DFT results

Al3Ga3Sb2PAs3 (Cm, no. 8) by GW (G₀W₀@r²SCAN) -> calculated E_g 1.54 eV
GaMn2W(110) slab (Fm-3m, no. 225), film 8.3 angstroms in thickness by r2SCAN -> calculated E_g 0.00 eV
Al4GaPSb4(100) slab (Imm2, no. 44), film 6.4 angstroms in thickness by r2SCAN -> calculated E_g 0.40 eV
CuAgLaGe2(100) slab (I-4m2, no. 119), film 4.3 angstroms in thickness by vdW-DF3-opt2 -> calculated E_g 0.00 eV
Zn5S2SeTe2 (R3m, no. 160) by r²SCAN+SOC -> calculated E_g 0.53 eV
In3Se2(10-11) slab (R-3m, no. 166), film 10.5 angstroms in thickness by HSE12 -> calculated E_g 0.00 eV
AgNa2Cl3(100) slab (Immm, no. 71), film 7.9 angstroms in thickness by HSE06 -> calculated E_g 3.77 eV
Zr2ScFe2Cu (I4mm) by PBEsol -> calculated E_g 0.00 eV
InGeTe3 (P21/m), (010) surface, 10.6 Å film by HSE06 -> calculated E_g 0.00 eV
NiLi2O2, (0001) surface slab, approx. thickness 10 Å, Cu instead of the outermost Li by HSE06 (remark: doubtful) -> calculated E_g 0.85 eV
Ni2Cu3AlIn4 (Cm) by HSE06 -> calculated E_g 0.00 eV
Ti7Cr6 (R-3m), (10-11) surface, 8.2 Å film by HSE06 -> calculated E_g 0.00 eV
Al4FeLa(001) slab (Pmma, no. 51), film 20.7 angstroms in thickness by r2SCAN -> calculated E_g 0.00 eV
SnAg2MgTeSe3 (Cm, no. 8) by LDA -> calculated E_g 0.00 eV
IrMn2Hf3(101) slab (P4/mmm, no. 123), film 12.0 angstroms in thickness by HSE06 -> calculated E_g 0.00 eV
Al3In2P3S3 (Pmm2, no. 25) by DD-RSH-CAM -> calculated E_g 2.55 eV
rock-salt lead telluride (Fm-3m, no. 225) by HSE06 -> calculated E_g 1.19 eV [measured: band gap = 0.19 eV (rock salt, 4 K, earlier experiment)]
Al3As2Sb(10-10) slab (P6_3mc, no. 186), film 10.7 angstroms in thickness by HLE16 -> calculated E_g 1.52 eV
BiAgBaTe3(010) slab (P2_1/m, no. 11), film 4.5 angstroms in thickness by HISS -> calculated E_g 2.10 eV
Cu2RuNi2Ir (C2/m, no. 12) by HSE06 -> calculated E_g 0.00 eV
InZnAgSe3(010) slab (Cm, no. 8), film 8.3 angstroms in thickness by BEEF-vdW -> calculated E_g 1.25 eV
Bi2Sb2As3P (Cm) by HSE06 -> calculated E_g 0.00 eV
Pb2SnO4 (P1, no. 1) by mBJ -> calculated E_g 2.43 eV
Sn4HfS9Se (Cm, no. 8), freestanding sheet, 2 ML by HSE06+D3(BJ) -> calculated E_g 1.43 eV